Calculated properties

[r2SCAN meta-GGA] As4 Ca3 Cd2 (C2/m) (remark: without LO-TO splitting): highest-frequency Γ mode without LO–TO splitting = 225 cm⁻¹
[DFT (PBEsol)] Au1 P1 Sr2 (R-3m) (remark: without LO-TO splitting): highest-frequency Γ mode without LO–TO splitting = 213 cm⁻¹
[PET-MAD-S 1.6+D3(BJ) (machine-learned potential)] Ga2 O6 Sr3 (I4/mmm) (remark: without LO-TO splitting): highest-frequency Γ mode without LO–TO splitting = 655 cm⁻¹
[HSE06 hybrid DFT] Ba2 O6 Ta1 Tl1 (Fm-3m), +1.6% uniaxial deformation along [001], cell otherwise fixed (remark: without LO-TO splitting): highest-frequency Γ mode without LO–TO splitting = 807 cm⁻¹
[DFT (PBEsol)] C1 N1 Nb1 Ti1 (R3m), 7.5 GPa (remark: without LO-TO splitting): highest-frequency Γ mode without LO–TO splitting = 689 cm⁻¹
[HSE06 hybrid DFT] Al1 B3 P3 Sb1 (Cm) (remark: without LO-TO splitting): highest-frequency Γ mode without LO–TO splitting = 762 cm⁻¹
[DFT (PBEsol)] Nb2 Ta3 (C2/m) (remark: without LO-TO splitting): highest-frequency Γ mode without LO–TO splitting = 181 cm⁻¹
[PET-OMAD-S (machine-learned potential)] Mo1 Ta3 (Immm), 8 GPa (remark: without LO-TO splitting): highest-frequency Γ mode without LO–TO splitting = 238 cm⁻¹
[r2SCAN meta-GGA] Mg2 S1 Te6 Zn5 (R3m) (remark: without LO-TO splitting): highest-frequency Γ mode without LO–TO splitting = 372 cm⁻¹
[DFT (PBEsol)] Au1 Li1 O2 (Cmcm) (remark: without LO-TO splitting): highest-frequency Γ mode without LO–TO splitting = 598 cm⁻¹
[HSE06 hybrid DFT] Pd2 Ta1 (Immm), +3.6% (001) biaxial strain (remark: without LO-TO splitting): highest-frequency Γ mode without LO–TO splitting = 212 cm⁻¹
[rigid-ion Morse (force field)] ZrSiO4 (P63mc) (remark: without LO-TO splitting): highest-frequency Γ mode without LO–TO splitting = 1074 cm⁻¹; vs experimental value: ZrSiO4 (zircon, tetragonal, I41/amd): highest zone-centre phonon 1008 cm⁻¹ (Raman spectroscopy)